CaAgBi (P6̄m2) / hybrid DFT (HSE06) (remark: doubtful: it includes the strain energy of another functional's geometry) / E_f: -0.59 eV atom⁻¹
CSe₂ (P4₂/mnm) / HSE06+D3 / mean atomic volume: 35.6 Å³/atom
MoOCl₄ (I4) / r2SCAN+rVV10 / bulk modulus K: 16 GPa
Sc4S2SeTe3 (Imm2) / BEEF-vdW / E_f: -1.14 eV atom⁻¹
Sc2CF2 (R-3m) / r2SCAN+rVV10 / theoretical band gap: 1.23 eV
Pr₂ZnSi (P4/mmm) / SevenNet-0 (machine-learned potential) / arithmetic mean of the Voigt and Reuss shear moduli: 16.08 GPa / modulus of elasticity (Hill average): 43.82 GPa / elastic constant C11: 75.55 GPa / elastic constant C12: 31.21 GPa / elastic constant C13: 48.94 GPa / elastic constant C33: 71.95 GPa
ordered ZrCo₂Mg₀.₅Zn₀.₅ (Amm2) / hybrid DFT (HSE06) / DOS near E_F (about ±0.2 eV): 0.144 states/eV per atom
NiPtCu₃ (Imm2) / DFT-PBEsol / DOS near E_F (about ±0.2 eV): 0.827 states/eV per atom
ordered Sn₀.₈Ge₀.₂S₀.₈Se₁.₂ (P3m1) / r2SCAN+D3(BJ) / CBM effective mass: 0.54 mₑ
rock salt CdTe, +1.6% axial strain along [001] at fixed cross-section / DFT (r2SCAN) / DOS near E_F (about ±0.2 eV): 0.417 states/eV per atom / average v_F: 4.974 10⁵ m/s / elastic strain energy: 1.618 meV atom⁻¹ / uniaxial normal stress (compression negative): 1.370 GPa
TaCo₆Ti₅ (Cmmm) / r2SCAN+rVV10 / magnetization M: 0.53 μB/atom
BaCu₂O₂ (I4₁/amd) / rigid-ion Morse (force field) (remark: doubtful: it relaxed to a cell whose proportions differ from the given one's by over 8%) / mean atomic volume: 16.0 Å³/atom; vs lab value: volume 16.48 Å³/atom (diffraction)
RuCo5Cu2 (Immm), +1.5% shear strain between [001] and [100] / DFT (r2SCAN) / mean distance to the closest neighbouring atom: 2.524 angstrom / shortest Ru–X distance (X in the first shell): 2.524 angstrom / distance from ruthenium to the furthest atom in its first coordination sphere: 2.558 angstrom
Nb₄Mo₃Ni₂ (P3̄m1) / DFT-PBEsol / frequency of the lowest Γ-point optical mode (negative values denote imaginary frequencies): 87.69 1/cm
C₆F₄I₂ (P2₁/c) / HSE06+D3 / theoretical band gap: 4.03 eV
Ga₂STe₂ (Imm2), biaxial ε_∥ = +0.75%, (100) plane / DSH / theoretical minimum vertical band gap: 2.701 eV
MnCo₂Ge (Fm3̄m), biaxial ε_∥ = -3%, (001) plane / DFT (LDA) / mean atomic volume: 10.8 Å³/atom
Ba2CoNi3P8 (P-4m2) / SevenNet-l3i5 (machine-learned potential) (remark: without LO-TO splitting) / maximum zone-center phonon frequency (no LO-TO splitting): 437 1/cm
HfNi₄Cd (F4̄3m) / DFT-PBEsol (remark: without LO-TO splitting) / maximum zone-center phonon frequency (no LO-TO splitting): 364 1/cm
ordered Ge₀.₆Sn₀.₄Se (I4/mmm) / DFT-PBEsol / E_f: -0.29 eV atom⁻¹
InPbSb (P6₃mc) / DFT (r2SCAN) / theoretical density: 7.725 g/cm^3 / mean distance to the closest neighbouring atom: 3.068 angstrom / a-axis length: 4.398 angstrom / unit-cell edge length c: 11.39 angstrom / mean bond length between the Pb site and its 6 nearest neighbours: 3.248 angstrom
Al₄W₅ (I4/mmm) / DFT-PBEsol / mean atomic volume: 15.4 Å³/atom
Co3Ir2Si5 (C2/m) / MS0 (remark: doubtful: it includes the strain energy of another functional's geometry) / E_f: -0.25 eV atom⁻¹
Ta3MoN2 (P3m1), -3% biaxial strain in the (0001) plane / DFT-PBEsol / DOS near E_F (about ±0.2 eV): 0.473 states/eV per atom / elastic strain energy: 21.74 meV atom⁻¹ / half-trace of the in-plane stress tensor (compression negative): -9.192 GPa